* MgAu2F8 (space group P21/c): r2SCAN meta-GGA incompressibility 24 GPa
* TaLi3O4 (space group I-43m), V_Ta^{0}: r2SCAN meta-GGA change in total cell magnetization due to one vacancy 1 μB
* Pt2SrBaO6 (space group P2_1/m): a learned potential, on slabs that it relaxed and DFT didn't area-weighted surface energy of the Wulff shape (MLIP-relaxed slabs, no DFT relaxation) 0.88 J/m^2, surface area share of the dominant form in the equilibrium morphology (slabs relaxed by ML potential, not DFT) 54 %, flatness of the equilibrium crystal shape from slabs relaxed with a machine-learning potential rather than DFT 1.07, equilibrium morphology elongation (slabs optimised with an ML potential, not with DFT) 2.99, equilibrium morphology sphericity (slabs optimised by ML potential, not by DFT) 0.80
* AlLaBr6 (space group P-1): an estimate of Ce³⁺'s light (r2SCAN+U ΔSCF and a learned potential's force constants, scaled to measurement) predicted energy of the 5d–4f luminescence of Ce³⁺ 3.42 eV
* Zr3HfMg2Li4N8 (space group R-3m): r2SCAN meta-GGA ΔEf -1.45 eV per atom
* (101) CuLi2SbS4 surface (space group I-42m): r2SCAN meta-GGA surface energy per unit area 0.38 J/m^2
* La2ZnSiN4 (space group I-4): HSE06 hybrid DFT net spin moment 0.00 μB per atom
* ZnSrO2 (space group Pnma), ion: O, by: vacancy, directions: 1: r2SCAN (on a learned potential's structures, which DFT didn't relax again where its forces were small, with any size correction from that potential's own relaxations) migration energy for vacancy-mediated O diffusion along the most favorable pathway 0.93 eV
* chalcopyrite FeAgSe2: r2SCAN meta-GGA atomic volume 24.0 Å^3/atom
* Pd4Ni4MoW3 (space group Pmmm): r2SCAN meta-GGA net spin moment 0.00 μB per atom
* (010) ThP2O7 surface (space group Pca2_1): r2SCAN meta-GGA ionization potential 7.85 eV
* Sr3GeI2 (space group C2/m): r2SCAN meta-GGA density 4.19 g cm⁻³, E_compound − E_competing phases -8 meV per atom, cohesive energy (E_coh) 3.32 eV per atom
* ZnYCsTe3 (space group Cmcm): r2SCAN+rVV10 ΔEf -1.31 eV per atom
* CaMgGe3 (space group Pm-3n), (111) surface: r2SCAN meta-GGA surface energy per unit area 0.45 J/m^2
* vulcanite (CuTe) (space group Pmmn): vdW-DF-cx atomic volume 21.9 Å^3/atom [measured: volume 21.37 Å³/atom (diffraction)]
* Mo4W5S30 (space group P3): HSE06+D3 calculated electronic band gap 2.28 eV